CsCl-type RuSi (space group Pm-3m); LDA; lattice constant a: 2.893 Å; density: 8.856 g/cm3; average nearest-neighbour interatomic distance: 2.506 Å; closest atom–atom distance: 2.506 Å [experimental value: a = 2.913 Å (powder), density 8.5 g/cm³ (β, B2)]
LiBaBi (space group P-6m2); PBEsol; lattice constant a: 4.862 Å; lattice parameter c: 4.784 Å; density: 5.989 g/cm3; average nearest-neighbour interatomic distance: 3.101 Å; closest atom–atom distance: 2.807 Å
NiCu (space group Pm-3m); PBEsol; lattice constant a: 2.785 Å
L12 Fe3Ni; PBEsol; lattice constant a: 3.485 Å
PbSbS2Br (space group C2/m), P on the S site (PS) (4-fold site), 1 out of 12; r2SCAN; lattice constant a: 13.86 Å; b-axis lattice constant: 4.042 Å; lattice parameter c: 10.33 Å; avg. dopant–NN distance (4 neighbors): 2.755 Å; change in cell volume per atom: -0.490 %
FeCo3S8 (space group R-3), P on the S site (PS) (next to 3 Co and 1 S), 1 out of 16; PBE; lattice constant a: 7.719 Å; lattice parameter c: 9.487 Å; avg. dopant–NN distance (4 neighbors): 2.243 Å; change in cell volume per atom: -0.772 %
NbVN2 (space group Pmm2); PBEsol; lattice constant a: 2.750 Å; b-axis lattice constant: 2.838 Å; lattice parameter c: 4.893 Å
ordered SnS1.5Te0.5 (space group P3m1), Sb on the Te site (SbTe), 1 out of 4; PBE+D3(BJ); lattice constant a: 3.732 Å; lattice parameter c: 12.45 Å; avg. dopant–NN distance (3 neighbors): 2.852 Å; change in cell volume per atom: 1.790 %
ordered WS0.5Se1.5 (space group P3m1), As on the Se site (AsSe) (site 3 of 3), doped with 8.33% arsenic; rev-vdW-DF2; lattice constant a: 3.273 Å; lattice parameter c: 12.80 Å; avg. dopant–NN distance (3 neighbors): 2.546 Å; change in cell volume per atom: -0.596 %
Mo2Ta2S7Se (space group P3m1), P substituting for S (site 7 of 7), 1 in 21; PBE+D3(BJ); lattice constant a: 3.241 Å; lattice parameter c: 24.20 Å; avg. dopant–NN distance (3 neighbors): 2.442 Å; change in cell volume per atom: 0.019 %
BaAuInAs2 (space group P3m1); PBEsol; lattice constant a: 4.447 Å; lattice parameter c: 7.924 Å
BiSb3Te6, two-dimensional crystal; PBEsol; lattice constant a: 4.270 Å; b-axis lattice constant: 23.73 Å; vertical height h between the lowest and highest atoms: 3.878 Å
SnSi2Ge3 (space group P3m1); PBEsol; lattice constant a: 4.048 Å; lattice parameter c: 9.958 Å; density: 4.615 g/cm3; average nearest-neighbour interatomic distance: 2.431 Å; smallest separation between two non-hydrogen atoms: 2.382 Å
Ga5Al3Se8 (space group P3m1), Cd substituting for Al (site 2 of 3), 16.7% Cd; PBE+D3(BJ); lattice constant a: 3.767 Å; lattice parameter c: 31.96 Å; avg. dopant–NN distance (4 neighbors): 2.621 Å; change in cell volume per atom: 0.309 %
TiSnS4 (space group Imma); PBE; lattice constant a: 6.971 Å; b-axis lattice constant: 7.444 Å; lattice parameter c: 10.38 Å
SnGeSi (space group P3m1), Al on the Ge site (AlGe) (next to 3 Ge and 1 Sn), 1 out of 8; PBEsol; lattice constant a: 4.168 Å; lattice parameter c: 10.23 Å; avg. dopant–NN distance (4 neighbors): 2.544 Å; change in cell volume per atom: 0.088 %